MgHgSi2P4 (space group I-4), In substituting for Mg, 1 in 8 / HSE06 / theoretical maximum gap around the Fermi energy: 2.015 eV / theoretical energy gap between occupied and unoccupied states: 0.000 eV
(100) Rb2CuAuCl2Br4 surface (space group I4/mmm, no. 139), 14.8 Å thick layer / HISS / IP: 6.89 eV
CaMgPt2Al (space group I-4m2), (100) surface, 12.3 Å film / v2-sregTM / average DOS within approximately ±0.2 eV of the Fermi level: 0.389 states/eV per atom
Ti3Zn2O (space group P4132, no. 213) / PBEsol / average DOS within approximately ±0.4 eV of the Fermi level: 0.816 states/eV per atom / shear modulus (VRH average): 98.74 GPa / Hill Young's modulus EH: 245.6 GPa / C11: 289.1 GPa / C12: 95.01 GPa / C44: 99.89 GPa
KH3Cu2S2O10 (space group C2/m, no. 12) / r2SCAN+D3(BJ) / maximum atom-resolved spin moment: 0.728 μ_B
CsSnBiI6 (space group P-31c, no. 163) / PBEsol / heat of formation: -0.92 eV/atom
TaTi2C3 (space group P-3m1, no. 164), P-for-C substitution (next to 3 Ta and 3 Ti), sublattice concentration 1/12 / r2SCAN / lattice constant a: 3.140 Å / unit-cell parameter c: 7.664 Å / average of the 6 shortest interatomic distances from the doping site: 2.363 Å / change in cell volume per atom: 4.029 %
(100) HfTiCu3 surface (space group P4/nmm, no. 129), 9.5 Å thick layer / PBEsol / electron work function: 3.96 eV
ScAgGe (space group P-6m2, no. 187) / PET-OMAD-S (machine-learned potential) / shear modulus (VRH average): 49.11 GPa / Hill Young's modulus EH: 125.7 GPa / C11: 181.3 GPa / C12: 89.10 GPa / C13: 57.83 GPa / C33: 116.0 GPa
Ti2Se3 (space group P21/m), neutral Ti interstitial, 30-atom cell / HSE06 / average DOS within approximately ±0.4 eV of the Fermi level: 0.416 states/eV per atom
WRhNi4 (space group F-43m, no. 216) / r2SCAN / volume per atom: 11.6 Å^3/atom
(110) SnSe surface (space group I4/mmm, no. 139), 12.1 Å thick layer / mBEEF (remark: doubtful: it includes the strain energy of another functional's geometry) / γ_surf: 0.11 J/m^2
(001) monoclinic CsSnCl3 surface, 15.3 Å thick layer / PBEsol / IP: 5.79 eV [experiment: CsSnCl3 (Pm-3m): ionisation energy = 6.44 eV (film, UPS aligned with DFT DOS)]
(0001) hexagonal K3Bi surface (space group P63/mmc, no. 194), 21.7 Å thick layer / r2SCAN+SOC (remark: doubtful: it includes the strain energy of another functional's geometry) / γ_surf: 0.20 J/m^2
NbNi2Sn (space group Fm-3m), (110) surface, 13.0 Å film / GAM (remark: doubtful: it includes the strain energy of another functional's geometry) / γ_surf: 1.80 J/m^2
ordered SiS0.5Se1.5 (space group Cm, no. 8) / HSE06+D3(BJ) / heat of formation: -0.57 eV/atom
(010) Cs2TlAs surface (space group P21/m, no. 11), 5.0 Å thick layer / WC / theoretical Eg^dir: 0.506 eV
Mg4TeS3O16 (space group P-43m) / SCAN0 / median of the optical transition energies: 15.45 eV
LaGaSe2 (space group Pm, no. 6) / M08-HX / theoretical maximum gap around the Fermi energy: 2.850 eV / theoretical energy gap between occupied and unoccupied states: 2.850 eV
In5Al2As4Sb3 (space group Cm, no. 8), neutral antisite As on the Sb sublattice (next to 4 In), 28-atom host supercell, chemical potentials taken from the elemental phases / AM05 (remark: doubtful: it includes the strain energy of another functional's geometry) / E_form: -0.32 eV
ScCuSe2 (space group C2/m, no. 12) / HSE06 / volume per atom: 21.1 Å^3/atom
(001) K2CdGeSe4 surface (space group I-42m, no. 121), 16.9 Å thick layer / r2SCAN / γ_surf: 0.75 J/m^2
CoNi3Si4 (space group R3, no. 146), neutral antisite Si on the Ni sublattice, 32-atom host supercell, chemical potentials taken from the elemental phases / MACE-MPA-0 (machine-learned potential) / E_form: 3.42 eV
Hf2TiTaN (space group P4/mmm, no. 123), neutral antisite Hf on the Ta sublattice, 30-atom simulation cell / r2SCAN / avg. 1NN radial relaxation around the defect (+ outward, − inward): 0.025 Å / largest displacement magnitude among host-lattice atoms: 0.041 Å
Cd2Sn2Bi3Sb (space group C2) / PET-MAD-S 1.6 (machine-learned potential) / shear modulus (VRH average): 15.56 GPa / Hill Young's modulus EH: 41.06 GPa / Γ-point frequency of the computational cell's topmost phonon branch: 169.0 1/cm / energy relative to the composition-weighted average of CdSnBi2 and CdSnSb2 in their I-42d forms: 1.873 meV/atom / Voigt-Reuss-Hill Poisson ratio ν_VRH: 0.320 / polycrystalline P-wave velocity: 2.952 km/s
Si5Ge3N16 (space group P-1) / r2SCAN / electron band mass: 0.44 m0
(001) PdAu2Sn2 surface (space group C2/c, no. 15), 9.8 Å thick layer / HISS / electron work function: 4.59 eV
LiCrBr4 (space group P2/m, no. 10) / HSE06 / electron band mass: 1.06 m0
Sr5SSe4 (space group I4/mmm), (100) surface, 8.7 Å film / HSE06 / theoretical Eg^dir: 2.717 eV
NiV2O6 (space group Amm2, no. 38) / HSE06 / volume per atom: 14.5 Å^3/atom [experiment: NiV2O6 (P-1): volume = 10.88 Å³/atom (diffraction)]
Cs2MoOCl5 (space group I4mm, no. 107) / HSE12s / maximum atom-resolved spin moment: 0.507 μ_B
ordered KLiSe0.5Te0.5 (space group P4mm, no. 99) / HSE06 / theoretical maximum gap around the Fermi energy: 3.239 eV / theoretical energy gap between occupied and unoccupied states: 3.239 eV